First-principles data

Task: estimate the DFT (PBE) result for Ir5Th4Ba (No. 63).
Answer: mass per unit volume 13.64 g/cm3, cohesive energy 7.18 eV/atom and total DOS at the Fermi energy 0.58 per eV per atom

Task: estimate the r2SCAN+rVV10 result for ZrNI (R-3m).
Answer: heat of formation -1.65 eV/atom

Task: estimate the hybrid DFT (HSE06) result for Sr2BiGaO6 (P21/c).
Answer: calculated direct gap E_g^dir 2.00 eV

Task: estimate the VASP (PBEsol) result for CuAlS2:K (N_K = 10^18.8 cm⁻³, T_growth = 650 °C, anion share = 1, Cu share = 0.5).
Answer: acceptor level E_A 0.215 eV, log10 of the number of compensating elementary charges per cm³ 14.94 and supersaturation Δμ 1.14 eV

Task: estimate the DFT (r2SCAN) result for ZnPb3Ge5O14 (No. 150).
Answer: mass per unit volume 6.77 g/cm3, energy above the lowest-energy combination of other phases 31 meV atom⁻¹ and cohesive energy 4.67 eV/atom

Q: What does DFT (r2SCAN) give for a (110) slab of Ga4W (No. 229) (a different cut)?
A: The surface energy σ is 1.63 J/m2.

Q: What does DFT (r2SCAN) give for wurtzite GaN (P63mc)?
A: The volume per atom is 11.4 Å^3/atom.
In the lab, it shows a volume of 11.52 Å³/atom (diffraction).

Task: estimate the r2SCAN with independent particles and HSE06's gap result for ZrSiO4 (I41/amd) (gap: HSE06, wavelength: 193, thickness: 500).
Answer: ion-clamped dielectric constant within the independent-particle approximation (IPA) 3.57
Experimentally, it has an electronic permittivity of 3.84 (zircon, at optical frequencies, approximate).

Q: What does DFT (r2SCAN) give for LuPt3B (P4mm)?
A: The heat of formation is -0.98 eV/atom.

Q: What does DFT (r2SCAN) give for neodymium magnesium titanate (No. 148)?
A: The volume per atom is 11.8 Å^3/atom.

Task: estimate the DFT code (PBEsol) result for SiC: 4H-SiC with 3 C, 1 P and 1 H added, and 1 Si removed, in charge state +1, structure 8083a4.
Answer: energy relative to the starting structure 0.78 eV

Q: What does DFT (r2SCAN) give for IrLiSe2 (No. 62)?
A: The mass per unit volume is 8.48 g/cm3 and the cohesive energy is 4.15 eV/atom.